Computed values

Crystal  Symmetry  System  Theory  Remark  Calculated band gap [eV]  expt.
rock-salt caesium fluoride  -  (110) facet, thickness t = 12.8 Å  GGA-PBEsol  -  4.43  bulk CsF (Fm-3m): band gap = 10.0 eV
MoSe₃ (molybdenum triselenide)  P4/ncc  -  HSEsol  doubtful: the step to a band edge, which was taken from another method's bands, may not hold here  0.66  -
Sr₂CaF₆  P3̄m1  (112̄0) facet, thickness t = 7.9 Å  PW91  -  5.59  -
wurtzite ZnO  P63mc  (10-10) surface, 11.4 Å film  PBE0@PBE  -  3.23  bulk ZnO (wurtzite, P63mc): band gap = 3.2 eV
Al₅GaN₆  -  thin (101̄0)-oriented layer, approximately 9 Å in thickness, {11-20}-oriented with respect to the parent hexagonal axes  HSE06@PBE  -  4.11  -
B₃AlP₂As₂  Cm  (010) facet, thickness t = 8.5 Å  HSE06+D3(BJ)  -  1.07  -
Li₄AuCuSb₂  R3m  (112̄0) facet, thickness t = 9.0 Å  GGA-PBEsol  doubtful: the gap is so narrow that the bands may be crossed or inverted  0.06  -
CdPbSSe  R3m  (112̄0) facet, thickness t = 4.1 Å  GGA-PBEsol  -  1.77  -
litharge (plumbous oxide)  -  -  WC  -  1.23  band gap = 1.9 eV (tetragonal, indirect)
WSe₂ (tungsten(IV) selenide)  -  2D slab  GGA-PBEsol  -  1.68  -
α-SnS  Pnma  (110) surface, 3.8 Å film  GGA-PBE  -  1.04  bulk SnS (orthorhombic, Pnma): band gap = 1.1 eV (approximate)
NaI  Fm-3m  (110) surface, 11.3 Å film  vdW-DF-cx  -  3.08  bulk NaI (Fm-3m): band gap = 5.96 eV (from Wannier series limit, n=1 and 2 lines, optical exciton series)
CsReN₂F₂  C2/c  (001) facet, thickness t = 12.2 Å  PBE0@PBE  -  3.19  -
BaCaZr₂O₆  I4̄2m  -  HSE03  -  4.97  -
B3 aluminum monophosphide  -  (110) facet, thickness t = 13.5 Å  SCAN  -  1.42  bulk AlP (F-43m): band gap = 2.43 eV
MgZnSe2  R3m  (11-20) surface, 8.2 Å film  PBEsol+D3  -  2.49  -
PdTe2  Pa-3  -  HSEsol  doubtful: the step to a band edge, which was taken from another method's bands, may not hold here  0.00  PdTe2 (C6, P-3m1): band gap = 0 eV (a metal, no gap)
SnPtTe₄  -  thin (110)-oriented layer, approx. thickness: 11 Å, orientation: {100} (parent cubic basis)  HSE  -  0.40  -
In3PSbAs  Pmm2  -  HSE06+D4  -  0.37  -
ordered GaSe₀.₅S₀.₅  P3m1  2D slab, number of layers: 3  GGA-PBEsol  -  1.46  -
ordered Cs₀.₂₅Na₀.₇₅  P4/mmm  -  GGA-PBEsol  -  0.00  -
Ta₂NbSi₆  C222  -  revTPSS  -  0.00  -
CsCl-type LiHg  Pm3̄m  -  WC  -  0.00  -
TiTaSi₄  C2/m  (110) facet, thickness t = 10.2 Å  GGA-PBEsol  -  0.00  -
GeTe (germanium(II) telluride)  -  thin (100)-oriented layer, about 12 Å thick, with tin in place of the outermost germanium  LDA  -  0.27  -
TiWAgCu₂  I4mm  (110) facet, thickness t = 5.7 Å  GGA-PBEsol  -  0.00  -
Na2MoO4  Fd-3m  -  HSE06@PBE  -  6.21  optical gap = 4.57 eV (absorption edge from [F(R)hv]^2 plot, UV-Vis diffuse reflectance)
In₃P₂As  I4̄m2  (100) facet, thickness t = 4.3 Å  HSE  -  2.37  -
PbSrSn₂O₆  P4/mmm  -  HSE06@PBE  -  3.18  -
Fe2NiO3  -  (001) film, about 13 Å thick, with Co for the outermost Fe  GGA-PBEsol  -  0.00  -
24H-CdI2  P3m1  -  PBE+D3(BJ)  -  2.21  CdI2 (P63mc): band gap = 3.47 eV (an indirect gap, at an unstated temperature, from the absorption edge)
CdHgS2  Pmn21  (110) surface, 14.6 Å film  HSE06@PBE  -  1.70  -